DFT results

DFT-r2SCAN gives LuCaS₂ (space group No. 123) a volume of 21 Å³ per atom.

DFT-r2SCAN predicts that Cu₅YTe (space group No. 123) (remark: doubtful: two programs disagree under PBEsol) has a volume of 17 Å³ per atom.

Stillinger-Weber (force field) gives Zn₆SSe₄Te (space group No. 156) a volume of 23 Å³ per atom.

DFT-HSE06 predicts that MnP (space group No. 63) has a volume of 11 Å³ per atom. Measurements on MnP (Pnma) find a volume of 12.34 Å³/atom (diffraction).

MACE-MPA-0 (machine-learned potential) gives Rb2Li2GeO4 (space group C2/m) a volume of 13 Å³ per atom.

PET-OMat-S (machine-learned potential) gives Al₄AuAgCa₆ (space group No. 139) a volume of 25 Å³ per atom.

DFT-r2SCAN gives Ag₈SeF₆ (space group No. 148) a volume of 16 Å³ per atom.

DFT-PBEsol gives LuC₃O₆H₃ (space group No. 160) a volume of 9 Å³ per atom.

HSEsol predicts that Hf₃N (space group No. 182) has a volume of 17 Å³ per atom.

DFT-r2SCAN gives RuLu₂LiO₆ (space group No. 14) (-1.6% strain applied along the [010] axis) a volume of 11 Å³ per atom.

BEEF-vdW predicts that o-HfO₂ (space group No. 29) has a volume of 11 Å³ per atom. Measurements on HfO2 (P21/c) find a volume of 11.53 Å³/atom (diffraction).

DFT-HSE06 gives VTaGe (space group No. 129) a volume of 15 Å³ per atom.